Calculated properties

Calculations on wolframite-type MnMoO4 [P2/c] (-2.25% biaxial strain in the (001) plane) with MACE-MPA-0 (machine-learned potential) yield a V/N of 11.8 Å³ per atom. Experiment gives unstrained MnMoO4 (C2/m) a volume of 14.23 Å³/atom (diffraction).

With r2SCAN+rVV10+SOC, we obtain for UCoGa5 [P4/mmm] (+0.5% biaxial strain in the (001) plane) a V/N of 16.7 Å³ per atom. In experiments on unstrained UCoGa5 (P4/mmm), the volume is 17.21 Å³/atom (diffraction).

With BEEF-vdW, we obtain for Sc3Cd2In [P4/mmm] a V/N of 22.6 Å³ per atom.

Calculations on AlAsInP [P3m1, No. 156] with DFT-LDA yield a V/N of 23.6 Å³ per atom.

With BEEF-vdW, we obtain for Hg3Te7Zn4 [R3m, No. 160] (biaxially strained by -3% in the (0001) plane) a V/N of 32.2 Å³ per atom.

With PBEsol+U, we obtain for CoO2Pd delafossite ([0001] axis strained uniaxially by +2%) a V/N of 10.2 Å³ per atom.

With MACE-MPA-0 (machine-learned potential), we obtain for B3N2P2Sb [P3m1, No. 156] (remark: doubtful: it relaxed to a cell whose proportions differ from the given one's by over 8%) a V/N of 13.1 Å³ per atom.

With r2SCAN meta-GGA, we obtain for CdGeInS4Tl [I222, No. 23] a V/N of 24.9 Å³ per atom.

With r2SCAN+rVV10, we obtain for CuNi2Ti5 [Imm2, No. 44] a V/N of 14.1 Å³ per atom.

Calculations on Bi2SbSc6Te3 [C2/m, No. 12] (biaxially strained by -3% in the (001) plane) with HSE06 hybrid DFT yield a V/N of 25.0 Å³ per atom.

With PET-OMat-S (machine-learned potential), we obtain for Ba2GaIn3Ir4 [P-4m2, No. 115] a V/N of 23.5 Å³ per atom.

Calculations on C3CrTiW [P-6m2, No. 187] (P-6m2-type order, 0% pairs of dissimilar atoms) with PET-OMat-S (machine-learned potential) yield a V/N of 9.8 Å³ per atom.

With DFT (PBEsol), we obtain for CeLi3Sb2 [P-3m1, No. 164] a V/N of 21.5 Å³ per atom.

With PET-OMat-S+D3(BJ) (machine-learned potential), we obtain for HfSe10Zr [Amm2, No. 38] (biaxially strained by -1.2% in the (001) plane) a V/N of 24.7 Å³ per atom.

Calculations on S4Se2SnTa2 [P3m1, No. 156] with rVV10 yield a V/N of 22.3 Å³ per atom.

With optB88-vdW, we obtain for NiTa [Pm-3m, No. 221] a V/N of 14.5 Å³ per atom.

With DFT (PBEsol), we obtain for BST50 [P4mm, No. 99] a V/N of 12.2 Å³ per atom.

Calculations on carbon diselenide [Pnma, No. 62] with HSE06+D3 yield a V/N of 33.3 Å³ per atom.

With MACE-MPA-0 (machine-learned potential), we obtain for CrRb3Te4 [I-43m, No. 217] (biaxially strained by -1.5% in the (001) plane) a V/N of 43.0 Å³ per atom.

With DFT (PBEsol), we obtain for Fe4CoNi3 [P4mm] a V/N of 10.8 Å³ per atom.

Calculations on In3S2SeTe [P-1, No. 2] (P-1-type order, 80% pairs of dissimilar atoms) with r2SCAN meta-GGA yield a V/N of 25.3 Å³ per atom.

With r2SCAN meta-GGA, we obtain for Rb4ZrTiP4 [I222] a V/N of 33.4 Å³ per atom.

With PET-MAD-S 1.6+D3(BJ) (machine-learned potential), we obtain for AsF6LiRb2 [Fm-3m, No. 225] a V/N of 14.3 Å³ per atom.

Calculations on AlBaCoZn [R3m, No. 160] (biaxially strained by +4.5% in the (11-20) plane) with DFT (PBEsol) yield a V/N of 23.4 Å³ per atom.

With r2SCAN meta-GGA, we obtain for BaPRu2Si [I4mm, No. 107] ([001] axis strained uniaxially by -2%) a V/N of 19.9 Å³ per atom.

Calculations on CoIr2Zr4 [R-3m, No. 166] with PET-OMat-S (machine-learned potential) yield a V/N of 19.3 Å³ per atom.

With MACE-MPA-0 (machine-learned potential), we obtain for Ti5Si [Cmmm] (at 5 GPa) a V/N of 15.5 Å³ per atom.

With r2SCAN meta-GGA, we obtain for Ca2GeSiSr2 [Imma, No. 74] a V/N of 31.5 Å³ per atom.

Calculations on monoclinic NbTe2 [C2/m] with r2SCAN+D3(BJ) yield a V/N of 26.3 Å³ per atom. Measurements on it find a volume of 26.20 Å³/atom (diffraction).

Calculations on NiAs-type AlAs [P63/mmc] (-2% biaxial strain in the (0001) plane) with AM05 yield a V/N of 17.6 Å³ per atom. Measurements on unstrained AlAs (F-43m) find a volume of 22.67 Å³/atom (diffraction).

Calculations on Fe3Al [Fm-3m] (-3.6% uniaxial strain along [111]) with MEAM (force field) yield a V/N of 11.7 Å³ per atom.

Calculations on AsCa2Cs2P [P4mm, No. 99] with r2SCAN meta-GGA yield a V/N of 36.2 Å³ per atom.